Task: estimate the r²SCAN result for SrZnF4 (Cmc21) (on the lattice of BaZnF4) (remark: doubtful).
Answer: hole mass (harmonic mean over directions) 2.514 m_e

Q: What does PBEsol give for B2 FeCo (Pm-3m)?
A: The elastic Debye temperature is 504.5 K.

Task: estimate the PBEsol result for CsCdCl3 (Pm-3m) (on the lattice of CsCdBr3).
Answer: bulk modulus 15 GPa

Task: estimate the revPBE result for SbTaCl8 (P2) (remark: doubtful).
Answer: mean electron effective mass 2.41 electron masses

Q: What does MACE-MPA-0 (machine-learned potential) give for cubic Mo (Im3̄m)?
A: The energy relative to the fcc structure is -421.0 meV/atom.

Q: What does GW (G0W0 from PBE) give for rock-salt PbTe (Fm-3m)?
A: The calculated band gap is 1.2 eV.
Measurements on it find a band gap of 0.19 eV (rock salt, 4 K, earlier experiment).

Q: What does SCAN give for orthorhombic Ta₂Mo₂Ge₃Si₅ (Amm2) (keeping the V₂Mo₂Ge₃Si₅ lattice)?
A: The density of states within about 0.4 eV of the Fermi level is 0.259 states/eV per atom.

Task: estimate the optB88-vdW result for NiAs-type NiTe.
Answer: volume 19 Å³ per atom
Experiment gives it a volume of 18.15 Å³/atom (diffraction).

Task: estimate the PBEsol result for HgNiAs (P4/nmm) (at 1.5 GPa).
Answer: volume 16 Å³ per atom

Task: estimate the r²SCAN result for cubic TiAg (Pm3̄m) (keeping the MgAg lattice).
Answer: net magnetic moment 0.6 μB per atom

Task: estimate the PBE+D3(BJ) result for ε-InSe (P-6m2).
Answer: bulk modulus 27 GPa
Measurements on InSe (3-layer polytype, R3m) find a bulk modulus of 35 GPa (ultrasonic measurement).

Q: What does PBEsol give for tetragonal ordered GaAs₀.₈Sb₀.₂ (I4̄m2)?
A: The volume is 24 Å³ per atom.

Task: estimate the HSE03 result for a two-dimensional crystal of FeCl₃.
Answer: calculated band gap 2.8 eV

Q: What does LDA give for rhombohedral CsICl₂ (R3̄m)?
A: The static dielectric constant is 8.

Q: What does PET-OMat-S (machine-learned potential) give for monoclinic Pt₂Pd₂GeSi₃ (Pm)?
A: The bulk modulus is 150 GPa.

Task: estimate the PET-MAD-S 1.6+D3(BJ) (machine-learned potential) result for InSbSe2Te (R3m).
Answer: formation energy -0.5 eV per atom

Task: estimate the PBEsol result for trigonal ordered AlP₀.₅Sb₀.₅ (P3m1).
Answer: formation energy -0.3 eV per atom

Q: What does LDA give for monoclinic TaW₃S₂Se₆ (Pm) (remark: doubtful: it includes the strain energy of another functional's geometry)?
A: The formation energy is -0.7 eV per atom.

Q: What does BLYP give for zinc-blende ZnS ((001) plane strained biaxially by -1.5%) (remark: without LO-TO splitting)?
A: The highest zone-center phonon frequency is 249 cm⁻¹.
In experiments on unstrained ZnS (F-43m), the highest zone-centre phonon is 278 cm⁻¹ (at 16 K, by Raman scattering).

Task: estimate the PBEsol result for orthorhombic ordered FeSn₀.₂₅Ge₁.₇₅ (Amm2) ((100) plane strained biaxially by +2%).
Answer: lattice constant a 4.884 Å, lattice constant b 8.566 Å, lattice constant c 8.484 Å, density 7.958 g/cm³, mean distance to the nearest neighbour 2.518 Å and shortest distance from Sn to its first shell of neighbours 2.651 Å

Task: estimate the PBE result for trigonal ZnGePAs (P3m1).
Answer: density of states within about 0.2 eV of the Fermi level 0.096 states/eV per atom

Q: What does PBEsol give for monoclinic ordered Ge₁.₅Si₁.₅N₄ (Pm) (-0.75% strain applied along the [010] axis) (remark: doubtful)?
A: The hole mass (harmonic mean over directions) is 1.637 m_e.

Task: estimate the GFN1-xTB (tight binding) result for zinc-blende Si₀.₅Ge₀.₅.
Answer: energy relative to the I-4m2 structure -420.5 meV/atom

Task: estimate the PBE result for monoclinic ordered WSe₁.₇₅S₀.₂₅ (Cm) (remark: doubtful).
Answer: mean electron effective mass 0.46 electron masses